compound & space group & system & experimental value & functional & remark & result \\
\hline
orthorhombic Au4BiSbSn2 & F222, #22 & - & - & DFT-LDA & doubtful: it includes the strain energy of another functional's geometry & energy per atom referenced to the I4/mmm atomic arrangement -4.332 meV/atom \\
Cu6GaSb & Pmm2 & +2.25% shear strain between [001] and [100] & - & AM05 & - & DOS near EF (about ±0.2 eV) 0.265 states/eV per atom; strain energy 1.118 meV/atom; shear stress τ 1.255 GPa \\
cubic CrPb & P213, #198 & - & - & r2SCAN meta-GGA & not the ground state & formation energy from the elements 0.40 eV/atom \\
hexagonal Ga3Pd2RhY3 & P-62m, #189 & - & - & HSE06 hybrid DFT & - & DOS near EF (about ±0.2 eV) 0.566 states/eV per atom \\
cubic Fe4InTi & F-43m, #216 & - & - & PET-OMat-S (machine-learned potential) & - & GH 77.75 GPa; Young's modulus E in the Hill approximation 186.2 GPa; C11 189.1 GPa; C12 59.17 GPa; C44 87.68 GPa; ν (Hill average) 0.197 \\
tetragonal Ge2Ni2Yb & I4/mmm, #139 & [001] axis strained uniaxially by +1.5% & - & r2SCAN meta-GGA & - & atomic volume 15.9 Å^3/atom \\
orthorhombic Ge4HfMn3Zr & Fmm2, #42 & - & - & DFT (PBEsol) & - & magnetization M 0.55 μB/atom \\
tetragonal CoNi7 & I4/mmm, #139 & - & - & DFT (PBEsol) & - & atomic volume 10.4 Å^3/atom \\
rhombohedral COSe & R3m, #160 & - & - & DFT-LDA & - & C13 3.05 GPa; C33 59.74 GPa; C44 4.11 GPa; ν (Hill average) 0.273 \\
cubic thallium astatide & Fm-3m, #225 & - & - & DD-r2SCANH & - & calculated min. direct gap 2.692 eV \\
cubic Mg2OSc6 & Fm-3m, #225 & under biaxial strain of -1.2% in the (001) plane & - & DFT-LDA & - & calculated electronic band gap 0.00 eV \\
orthorhombic Al5Co4Ru & Cmmm, #65 & under biaxial strain of -2.4% in the (001) plane & - & vdW-DF3-opt1 & - & DOS near EF (about ±0.2 eV) 0.348 states/eV per atom \\
trigonal As2Ga3InSb2 & P3m1, #156 & [1-100] axis strained uniaxially by +3.6% & - & DFT (PBEsol) & - & calculated electronic band gap 0.00 eV \\
monoclinic Mo3Re2V2 & C2/m, #12 & - & - & LDA (VWN) & - & DOS near EF (about ±0.2 eV) 0.653 states/eV per atom \\
rhombohedral Au2InSn4 & R-3m, #166 & - & - & HSE03+SOC & - & calculated electronic band gap 0.00 eV \\
tetragonal Cs2F5W & P4/mmm, #123 & - & - & r2SCAN meta-GGA & doubtful: a missing or small moment may come from starting with too little spin, or none & unit-cell parameter a 6.527 Å; mean distance between the tungsten site and the 6 closest atoms 2.054 Å \\
trigonal Al3Ga3P4Sb2 & P3m1, #156 & keeping the Ga3Al3P4As2 lattice & - & DFT (PBEsol) & - & GH 33.37 GPa; Young's modulus E in the Hill approximation 89.70 GPa; C11 140.0 GPa; C12 74.45 GPa; C13 64.54 GPa; C33 177.2 GPa \\
triclinic C10H12P2O4 & P-1, #2 & - & - & MACE-MPA-0+D3(BJ) (machine-learned potential) & - & formation energy from the elements -0.36 eV/atom \\
tetragonal AlCu2Sc2 & P4/mbm, #127 & - & - & DFT (PBEsol) & doubtful: the k-mesh, or the interpolation on it, may be too coarse & DOS near EF (about ±0.2 eV) 0.745 states/eV per atom \\
trigonal Ca2H2O3 & P-3m1, #164 & [11-20] axis strained uniaxially by +1.6% & - & r2SCAN+rVV10 & - & median of the optical transition energies 10.37 eV; strain energy 0.935 meV/atom; tension-positive uniaxial stress 1.855 GPa \\
tetragonal FeGa4Sc2Sn2 & I4/mmm, #139 & - & - & DFT-LDA & doubtful & DOS near EF (about ±0.2 eV) 0.264 states/eV per atom \\
trigonal CdCu7O8 & P3m1, #156 & - & - & r2SCAN meta-GGA & - & density 6.062 g/cm^3; nearest-neighbor distance averaged over all atoms 1.937 Å; unit-cell parameter a 3.163 Å; c 21.66 Å; mean distance between the copper site and the 4 closest atoms 1.946 Å \\
tetragonal Hf4PdPt & P4/mmm, #123 & - & - & r2SCAN meta-GGA & - & unit-cell parameter a 3.283 Å; c 10.66 Å; density 14.67 g/cm^3; nearest-neighbor distance averaged over all atoms 2.866 Å; minimum first-shell coordination distance d_min of Hf 2.857 Å; maximum first-shell Hf–neighbour separation r_max 3.666 Å \\
tetragonal CaCuOSe & P4/nmm, #129 & - & - & MS-B86bl & - & formation energy from the elements -1.03 eV/atom \\
cubic Ir2Ta & Fd-3m, #227 & keeping the TaCo2 lattice & - & r2SCAN+rVV10 & - & DOS near EF (about ±0.2 eV) 0.815 states/eV per atom \\
bcc Ar & Im-3m & - & - & rVV10 & - & atomic volume 34.5 Å^3/atom \\
rhombohedral Ag4CoNi3 & R3m, #160 & - & - & MACE-MPA-0 (machine-learned potential) & - & formation energy from the elements 0.29 eV/atom \\
YCu3P2 & P-3m1 & - & - & r2SCAN meta-GGA & - & C33 169.3 GPa; C44 32.94 GPa; ν (Hill average) 0.391; longitudinal sound speed in the polycrystalline material 5.029 km s⁻¹; vt (polycrystal) 2.127 km s⁻¹; Debye temperature from elastic constants 291.1 K \\
monoclinic BaClSe & C2/m, #12 & - & - & sX-LDA & - & calculated min. direct gap 2.527 eV \\
MnZn3Pt12 & Im-3m & - & - & DFT (PBEsol) & - & atomic volume 14.5 Å^3/atom \\
cubic Pt3V & Pm-3m, #221 & under biaxial strain of +3% in the (001) plane & unstrained Pt3V (Pm-3m): saturation moment per atom 0.025 μB (4.2 K, high-field magnetization to 150 kOe) & r2SCAN-L & - & magnetization M 0.34 μB/atom \\
orthorhombic Si6TaV2 & C222, #21 & at a pressure of 5 GPa & - & SCAN & - & DOS near EF (about ±0.2 eV) 0.445 states/eV per atom \\